Simulation summary

formula & symmetry & case & functional & result & measured \\
\hline
3C-SiC & - & - & HSE06@PBE & calculated band gap 2.26 eV & band gap 2.36 eV (3C, 300 K) \\
BaAlBO$_3$F$_2$ & P-62c & uniaxially strained by +1.5% along [0001] & PET-OMAD-S+D3(BJ) (machine-learned potential) & volume 11.8 Å³/atom & unstrained BaAlBO3F2 (P63/m): volume 12.12 Å³/atom (diffraction) \\
HfNb$_2$VO$_8$ & Cmmm & uniaxially strained by -0.8% along [001] & optB86b-vdW & magnetic moment 0.22 μB/atom & - \\
SrBaZr$_2$O$_6$ & P4/mmm & - & DFT-PBE & energy relative to the Amm2 order 1.812 meV/atom & - \\